First-principles data

* Hf4ZrC5 (R-3m), -1.5% biaxial strain in the (0001) plane: DFT-PBEsol DOS near EF (about ±0.2 eV) 0.145 states/eV per atom, strain energy Es 9.703 meV per atom, average in-plane stress (tensile positive) -8.486 GPa
* MoTeSe (R3m), +2% biaxial strain in the (0001) plane: DFT-PBEsol computed band gap 0.48 eV
* silver sulfide (Ag₂S) (Cmcm): DFT-PBEsol (remark: without LO-TO splitting) highest phonon wavenumber at q = 0 (without LO–TO splitting) 294 cm⁻¹
* ordered Sn₀.₅Ge₂Si₀.₅N₄ (C2/m): DFT-PBE harmonic average of the effective mass of holes over crystal directions 0.793 mₑ
* hafnium oxide (HfO₂) (C2/m), -0.8% (100) biaxial strain: GLLB-SC average electron effective mass 2.46 mₑ
* HfSn₃S₇Se (P3m1), at p = 4.5 GPa: HSE06@PBE computed band gap 1.26 eV
* ordered Zr₀.₇₅Ti₀.₂₅O₂ (Amm2), -1.5% [100] uniaxial strain, lateral dimensions fixed: DFT-PBE (remark: doubtful) average electron effective mass 2.46 mₑ
* ordered In₀.₅Ga₀.₅Se₀.₅Te₀.₅, nanosheet, in-plane εxx = εyy = +1.2%: SCAN (remark: doubtful) electron affinity χ 4.48 eV
* zinc-blende silicon carbide: SevenNet-0 (machine-learned potential) total energy with respect to the R3m structure -2.33 meV per atom
* Sr2CdWO6 (Pmmn): DFT-PBEsol volume 13.9 Å3/atom
* TiCuAl₂ (R3m): EAM (force field) polycrystalline shear modulus in the Voigt-Reuss-Hill approximation 31.09 GPa, Young's modulus (Voigt–Reuss–Hill average) 82.91 GPa, c11 137.3 GPa, c12 68.07 GPa, c13 50.70 GPa, c33 134.6 GPa
* potassium hexabromoselenate (K₂SeBr₆) (Fm3̄m): DFT-PBEsol a-axis lattice constant 10.35 Å, mass density 3.811 g cm⁻³, mean nearest-neighbor separation 2.807 Å; vs measured: a = 10.36 Å (K2PtCl6 type)
* LuGaO3 (P3m1), -3.6% biaxial strain in the (0001) plane: MACE-MPA-0+D3(BJ) (machine-learned potential) volume 11.9 Å3/atom
* Janus PtSSe (P3m1): DFT-PBEsol average Fermi velocity 4.060 10⁵ m/s
* TiWO₅ (I4mm): DFT-r2SCAN E_f -2.57 eV/atom
* lead(II) oxide (PbO), nanosheet: PBE0 ionization potential 5.49 eV
* CsCl-type cobalt monosilicide (Pm3̄m), +1.2% (111) biaxial strain: PET-OMat-S (machine-learned potential) volume 10.9 Å3/atom
* ordered Si₀.₅Ge₂.₅N₄ (Pm): HSE06@PBE computed minimum direct energy gap 4.042 eV
* SiO2 (P6422), -1.2% uniaxial strain along [1-100]: Vashishta (force field) volume 13.2 Å3/atom; vs measured: unstrained SiO2 (P6222): volume 13.23 Å³/atom (diffraction)
* BaSnTi₂O₆ (Imm2): SevenNet-l3i5+D3(BJ) (machine-learned potential) volume 13.0 Å3/atom
* NbTi₃O₈ (P2/m), +1% biaxial strain parallel to (010), zero out-of-plane strain: DFT-PBEsol mean nearest-neighbor separation 1.973 Å, shortest Ti–X distance (X in the first shell) 1.937 Å, longest Ti bond length in the first coordination shell 2.038 Å
* InGaN2 (P-4m2), -0.5% biaxial strain in the (001) plane: GW (G0W0 from PBE) computed band gap 0.90 eV; vs measured: In0.5Ga0.5N (alloy, wurtzite, P63mc): band gap 1.75 eV (film, 295 K, optical absorption)
* Al₃As₂Sb (P3m1): PET-OMat-S (machine-learned potential) frequency of the lowest Γ-point optical mode (negative values denote imaginary frequencies) 38.25 cm⁻¹
* Ag₃Cu₃Sn₂ (Pm), -1.6% uniaxial strain parallel to [001]: DFT-PBEsol a-axis lattice constant 7.622 Å, b-axis length 4.505 Å, length of lattice vector c 7.533 Å, mass density 9.708 g cm⁻³, mean nearest-neighbor separation 2.732 Å, shortest Sn–X distance (X in the first shell) 2.739 Å
* ordered Mg₀.₅Cd₀.₅Sn₀.₅Ge₀.₅O₃ (R3), +3% biaxial strain parallel to (0001), zero out-of-plane strain: optB88-vdW average electron effective mass 0.21 mₑ
* ordered Cd₀.₅Zn₀.₅Cl₂, nanosheet: PET-MAD-S 1.6 (machine-learned potential) average in-plane Young's modulus of the sheet 32.53 N/m
* MoCrO₆ (Amm2), +1.2% (001) biaxial strain: DFT-r2SCAN average electron effective mass 0.91 mₑ
* titanium nitride (TiN): DFT-PBE volume 9.6 Å3/atom; vs measured: volume 9.51 Å³/atom (diffraction)
* ordered In₀.₅Ga₀.₅S₀.₅Se₀.₅ (P3m1), +1.2% (0001) biaxial strain: r²SCAN+D4 computed band gap 0.84 eV
* HgBiO₂ (P2₁/m): DFT-r2SCAN DOS near EF (about ±0.2 eV) 0.091 states/eV per atom
* Ti₂TaMoSi₄ (Pmm2): WC (remark: doubtful: it includes the strain energy of another functional's geometry) E_f -0.44 eV/atom
* L10 TiGa (P4/mmm), +2.4% biaxial strain parallel to (001), zero out-of-plane strain: DFT-r2SCAN DOS near EF (about ±0.2 eV) 0.672 states/eV per atom, average Fermi velocity 4.520 10⁵ m/s, strain energy Es 13.52 meV per atom, average in-plane stress (tensile positive) 6.069 GPa